DFT-HSE06 gives the (010) surface of AlBN2 (Pmc21) (15.0 Å film) an electron affinity χ of 2.87 eV. DFT (LDA) gives the (110) surface of Sc3InAlN5 (I4mm) (4.4 Å film) an electron affinity χ of 3.45 eV. PBE+D3(BJ) predicts that a sheet of GeCr2SiTe6 (R3) (1 layer) has an electron affinity χ of 4.54 eV. DFT-r2SCAN gives a (100) slab of Si₂CGe (Pmn2₁, orthorhombic) (6.8 Å film) an electron affinity χ of 4.57 eV. revTPSS gives a (100) slab of ZrO₂ (P4₂/nmc, tetragonal) (5.4 Å film) an electron affinity χ of 2.12 eV. In the lab, ZrO2 (phase not stated) shows an electron affinity of 2.5 eV. DFT-PBEsol gives the (010) surface of NaBS2 (P21/c) (8.2 Å film) an electron affinity χ of 3.01 eV. PBE+D3 predicts that a sheet of MgSbSe3 (R-3) (1 layer) has an electron affinity χ of 4.90 eV. DFT-PBEsol gives the (0001) surface of alpha-quartz SiO2 (P3121) (9.1 Å film) an electron affinity χ of 4.66 eV. As measured, SiO2 (amorphous) has an electron affinity of 0.9 eV (298 K). DFT-PBEsol predicts that a (100) slab of LiLaSb₂ (P4/nmm, tetragonal) (6.5 Å film) has an electron affinity χ of 2.86 eV. DFT-PBE predicts that an ultrathin sheet of Ge₂SSe (P2₁/m, monoclinic) (3 layers) has an electron affinity χ of 3.57 eV. WC predicts that the (11-20) surface of SrMg2N2 (P-3m1) (7.3 Å film) has an electron affinity χ of 2.71 eV. DFT-PBE gives a (001) slab of Ba₂TiO₄ (I4/mmm, tetragonal) (13.5 Å film) an electron affinity χ of 1.39 eV. DFT-PBE predicts that the (001) surface of GaAlS3 (C2/m) (13.8 Å film) has an electron affinity χ of 5.10 eV. PBE+D3(BJ) predicts that a sheet of Pt3SSe5 (Cm) (1 layer) (remark: doubtful) has an electron affinity χ of 4.23 eV. DFT-HSE06 predicts that an ultrathin sheet of WS₂ (P6₃/mmc, hexagonal) (3 layers) has an electron affinity χ of 3.82 eV. In experiments on WS2 (R3m), the electron affinity is 3.62 eV (film, 1 layer, inverse photoemission with UPS). SCAN gives a (112̄0) slab of ScInO₃ (R3c, rhombohedral) (10.7 Å film) an electron affinity χ of 3.91 eV. DFT-r2SCAN predicts that a (100) slab of SiGeC₂ (P4̄m2, tetragonal) (11.0 Å film, hydrogen-capped) has an electron affinity χ of 2.63 eV. DFT-HSE06 gives a (112̄0) slab of CuPt-ordered InGaAs₂ (10.4 Å film) an electron affinity χ of 3.86 eV. DFT (LDA) predicts that an ultrathin sheet of WMoO₆ (Pm, monoclinic) (2 layers) (remark: doubtful) has an electron affinity χ of 8.46 eV. HSE06@PBE gives a (100) slab of Al₅P₂As₃ (Imm2, orthorhombic) (4.0 Å film) an electron affinity χ of 3.47 eV. PBE+D3 gives the (001) surface of BiAsO4 (I41/a) (5.8 Å film) an electron affinity χ of 4.22 eV. HSE06@PBE gives a (010) slab of AlGa₅P₆ (Cm, monoclinic) (17.5 Å film) an electron affinity χ of 4.02 eV. DFT-HSE06 predicts that an ultrathin sheet of BN (P6̄m2, hexagonal) (4 layers) (remark: doubtful) has an electron affinity χ of 0.94 eV. Experiment gives BN (cubic, F-43m) an electron affinity of -0.3 eV. HSE06@PBE predicts that a (100) film of Ga2PAs (about 8 Å thick ({11-20} on the underlying hexagonal axes), with Sb for the outermost As) has an electron affinity χ of 3.52 eV.